[PBE0@PBE] tetragonal ordered YOBr0.5Cl0.5 (#99): computed band gap = 6.88 eV
[LDA] monoclinic Cu3In2AlO6 (100) surface (#12), 14.3 Å slab: ionization energy = 6.11 eV
[LDA] WMo2, (001)-oriented film, thickness ≈ 13 Å, indexed as {110} in the underlying cubic cell: work function = 5.07 eV
[HSE06@PBE] disodium telluride (Na2Te), (110)-oriented film, ca. 8 Å thick, outermost sodium exchanged for silver: ionization energy = 5.78 eV
[r2SCAN+rVV10] trigonal Mg2ZnCd3SSe5 (#156): mean electron mass = 0.17 m_e
[LDA] MgCuAl2, (001) film, about 11 Å thick, with Ga for the outermost Al (remark: doubtful): density of states within about 0.2 eV of the Fermi level = 0.491 states/eV per atom
[PBEsol] orthorhombic TiGeSi (110) surface (#22), 8.5 Å slab: density of states within about 0.2 eV of the Fermi level = 0.566 states/eV per atom
[PBE] monoclinic YSc2Al3N6 (#8), neutral N monovacancy (site 1 of 6), cell size N_atoms = 24: largest shift of a host atom = 0.123 Å
[PBEsol] rhombohedral GaAlS3 (#161), neutral S monovacancy, cell size N_atoms = 40: mean outward shift of the defect site's first shell of neighbours = -0.117 Å, largest shift of a host atom = 0.952 Å
[PBE] tetragonal K2NiO2 (#139): net moment = 0.40 μB/atom
[HSE06@PBE] rhombohedral ordered AgCl0.5Br0.5 (11-20) surface (#166), 3.9 Å slab: ionization energy = 7.02 eV
[PBE] rocksalt strontium monoxide: volume = 17.6 Å³/atom; vs measured: volume = 17.18 Å³/atom (diffraction)
[r2SCAN] rocksalt germanium carbide (001) surface, 6.5 Å slab: surface energy = 0.86 J/m2
[PBE] hexagonal Cu3Sn (0001) surface (#194), 8.6 Å slab: surface energy = 0.88 J/m2
[LDA] hexagonal NbWTe4 (#187) (remark: doubtful: the average over energy may be far from the value at the Fermi level itself, and can even change the other way): density of states within about 0.4 eV of the Fermi level = 0.471 states/eV per atom
[LDA] monoclinic Cd2ZnSTe2 (010) surface (#8), 6.6 Å slab: ionization energy = 5.73 eV